Calculated properties

trigonal InAl$_3$N$_2$As$_2$ [P3m1], at 10 GPa
functional: DFT-HSE06
theoretical band gap: 0.00 eV

In2Ga2AsSb3 [Pmm2]
functional: r²SCAN+D4+SOC
remark: doubtful: so small a gap may close between the k-points
theoretical band gap: 0.02 eV

hexagonal W$_3$TiC$_4$ [P$\bar{6}$m2]
functional: DFT-HSE06
theoretical band gap: 0.00 eV

trigonal TiW$_2$O$_8$ [P$\bar{3}$m1]
functional: r²SCAN+rVV10
theoretical band gap: 2.89 eV

cubic Hg$_3$CdTe$_4$ [P$\bar{4}$3m]
functional: M11-L
theoretical band gap: 1.20 eV

chalcopyrite ZnSiP$_2$
functional: SOGGA11
theoretical band gap: 0.81 eV
measured: band gap = 2.1 eV (chalcopyrite, earlier experiments on single crystals)

orthorhombic CdP$_2$ [Pna2$_1$]
functional: optB86b-vdW
theoretical band gap: 1.40 eV
measured: CdP2 (P43212): band gap = 2.02 eV (single crystal, 293 K)

cubic In$_4$P$_3$Sb [P$\bar{4}$3m]
functional: TASK
theoretical band gap: 0.94 eV

rhombohedral AlSc$_3$GaN$_5$ [R3m]
functional: DFT-PBEsol
theoretical band gap: 0.38 eV

ZrAgAl2 [P4/mmm]
functional: optB88-vdW
theoretical band gap: 0.00 eV

orthorhombic MoWN [Pmmn]
functional: DFT-HSE06
theoretical band gap: 0.00 eV

rhombohedral TaS$_2$ [R$\bar{3}$m], -1.6% biaxial strain in the (0001) plane
functional: HSE06+D3(BJ)
theoretical band gap: 0.00 eV

CaFe2O4-type SrSc$_2$O$_4$
functional: DFT-PBEsol
theoretical band gap: 3.42 eV

tetragonal MgAg$_2$SnSe$_4$ [I$\bar{4}$2m]
functional: DFT-HSE06
theoretical band gap: 1.06 eV

hexagonal Ta$_3$ZrC$_4$ [P$\bar{6}$m2]
functional: TM
theoretical band gap: 0.00 eV

cubic LaAgAlIn [F$\bar{4}$3m], on the lattice of LaAgZnIn
functional: SCAN
theoretical band gap: 0.00 eV

cubic Mn$_3$Pt [Pm$\bar{3}$m], +3% biaxial strain in the (110) plane, other dimensions held
functional: DFT-HSE06
theoretical band gap: 0.00 eV
measured: unstrained Mn3Pt (cubic L1_2, Pm-3m): band gap = 0 eV (metallic, no gap)

K2NiF4-type Ba$_2$SnO$_4$, +4.5% shear strain between [001] and [100]
functional: WC
theoretical band gap: 2.81 eV

LiSrRhF6 [P312]
functional: DFT-r2SCAN
theoretical band gap: 2.76 eV

orthorhombic BaIr$_2$B$_2$ [Fddd]
functional: HSE12s
theoretical band gap: 0.00 eV

triclinic Hf$_2$NbV$_5$S$_{12}$ [P1]
functional: DFT-HSE06
theoretical band gap: 1.34 eV

monoclinic V$_2$Fe [C2/c], on the lattice of Mn2Fe
functional: PBEsol+DMFT
theoretical band gap: 0.00 eV

CaAuB [P-6m2], on the lattice of CaIrB
functional: DFT-r2SCAN
theoretical band gap: 0.00 eV

Ti$_2$ZnN MAX phase, +1.2% uniaxial strain along [1-100]
functional: PBEsol+DMFT
theoretical band gap: 0.00 eV